Calculated properties

We ran r²SCAN on the (0001) facet of h-BN-type MgO and found that its ionization potential (IP) is 5.72 eV. In experiments on MgO (Fm-3m), the ionisation energy is 6.7 eV (MIES).
We ran r²SCAN on the (011) facet of BaAg2SiO4 [I222] and found that its γ_surf is 0.69 J/m^2.
We ran HSE on CuNb3O8 [P21/c] and found that its calculated bandgap is 1.78 eV. When it is measured, the band gap is 1.27 eV (powder, optical absorption edge).
We ran r²SCAN on spinel ZnGa2O4 and found that its mass per unit volume is 6.18 g/cc, its decomposition energy ΔE_d (compound minus competing phases) is -54 meV atom⁻¹ and its cohesive energy (E_coh) is 4.66 eV/atom. As measured, ZnGa2O4 (Fd-3m) has a density of 6.1544 g/cm³.
We ran HSEsol on CsPrS2 [P63/mmc] (remark: 4f levels left out) and found that its calculated bandgap is 2.98 eV.
We ran r²SCAN on Ti4Sb3Te [P63/mmc] and found that its compression modulus is 85 GPa.
We ran r²SCAN on BaLaMgRuO6 [I-4] and found that its heat of formation is -2.65 eV/atom.
When the (113) facet of TiRh2Cu [P42/mmc] is calculated with r²SCAN, the work function is 4.58 eV.